First-principles data

| Formula | Symmetry | Case | Theory | Remark | Result | expt. |
|---|---|---|---|---|---|---|
| HfNbCl₆ | Fm-3m | - | RPBE | - | heat of formation -1.40 eV atom⁻¹ | - |
| Zr₂Ti₂VN₅ | R-3m | -1.6% equibiaxial strain in (0001) | DFT-LDA | - | density of states within about 0.2 eV of the Fermi energy 0.429 states/eV per atom | - |
| ScIn₂GaO₆ | R3 | -2.4% strain applied along the [11-20] axis | MACE-MPA-0+D3(BJ) (machine-learned potential) | - | strain energy per atom 4.126 meV per atom; axial stress under uniaxial loading (tensile positive) -4.542 GPa | - |
| NbW | Cmmm | - | DFT (PBEsol) | without LO-TO splitting | highest Γ-point phonon frequency 235 1/cm | - |
| Ba2LaIrO6 | R-3 | +2.4% biaxial strain in the (0001) plane, other dimensions held | DFT (PBE) | - | density of states within about 0.2 eV of the Fermi energy 0.374 states/eV per atom; degree of spin polarisation around EF -97.06 %; highest spin moment of any atom 0.880 μB; strain energy per atom 14.49 meV per atom; ⟨σ∥⟩ (tension positive) 5.787 GPa | - |
| CrSi | P63/mmc | - | SCAN | - | net spin moment 1.02 μB per atom | - |
| Pb₃Si | R3m | - | DFT-LDA | - | C13 29.12 GPa; C33 70.95 GPa; C44 17.41 GPa; Poisson's ratio (Voigt–Reuss–Hill average) 0.315; vL (polycrystal) 2.812 km/s; transverse acoustic velocity vT in polycrystalline form 1.461 km/s | - |
| LiPbSi | P6₃/mmc | in the unit cell of LiPbGe | DFT-LDA | doubtful | density of states within about 0.2 eV of the Fermi energy 0.424 states/eV per atom | - |
| ordered MgS₀.₅Se₀.₂₅Te₀.₂₅ | R3m | - | DFT (PBEsol) | - | computed direct band gap 1.345 eV | - |
| WMo₂S₄TeSe | - | two-dimensional (2D) nanosheet, -1.5% equibiaxial in-plane strain | DFT (PBEsol) | doubtful | EA 3.54 eV | - |
| HfMo₅N₆ | C2/m | - | PET-OMAD-S (machine-learned potential) | without LO-TO splitting | highest Γ-point phonon frequency 618 1/cm | - |
| caesium lead bromide | Pm-3m | in the unit cell of CsPbI₃ | HSE06@PBE | - | computed direct band gap 2.749 eV | - |
| Ga₂Al₂SnO₈ | C2/m | - | SevenNet-0 (machine-learned potential) | without LO-TO splitting | highest Γ-point phonon frequency 740 1/cm | - |
| Li₂AgSn | F-43m | - | PET-OMat-S (machine-learned potential) | - | lowest optical phonon frequency at Γ (imaginary shown as negative) 117.5 1/cm | - |
| titanium orthosilicate | I4₁md | - | DFT (PBEsol) | - | atomic volume 9.1 A^3/atom | - |
| LiInS2 | P3m1 | - | DFT (PBEsol) | - | lowest optical phonon frequency at Γ (imaginary shown as negative) 54.65 1/cm | - |
| TaVO5 | P21/m | - | DFT (PBEsol) | - | heat of formation -2.59 eV atom⁻¹ | - |
| Co₂Pt₃Si₁₀ | I4/mmm | - | SevenNet-l3i5 (machine-learned potential) | - | atomic volume 14.7 A^3/atom | - |
| luzonite-type In₀.₂₅Ga₀.₇₅As | - | - | RPBE | doubtful | Voigt–Reuss–Hill shear modulus 27.77 GPa; VRH Young's modulus 70.59 GPa; C11 78.58 GPa; C12 37.86 GPa; C44 34.18 GPa; Poisson's ratio (Voigt–Reuss–Hill average) 0.271 | - |
| beta-gallium monosulfide | - | - | rev-vdW-DF2 | - | atomic volume 21.8 A^3/atom | volume = 21.57 Å³/atom (diffraction) |
| NaIO₂F₂ | Cmcm | - | SevenNet-0 (machine-learned potential) | - | atomic volume 16.3 A^3/atom | volume = 15.43 Å³/atom (293 K, diffraction) |
| Nb₃CN₂ | C2/m | ε_biax = -2.25% in the (001) plane, all other strains zero | DFT (PBEsol) | - | mean nearest-neighbor separation 2.147 Å; smallest first-neighbour distance of carbon 2.141 Å; longest C–neighbour distance in the first coordination sphere 2.174 Å | - |
| KV6Au4 | Fddd | - | DFT (PBE) | - | heat of formation 0.24 eV atom⁻¹ | - |
| Se3Cl2 | P21/c | +2.4% uniaxial strain along [100], other dimensions held | HSE06@PBE | - | computed direct band gap 2.397 eV | - |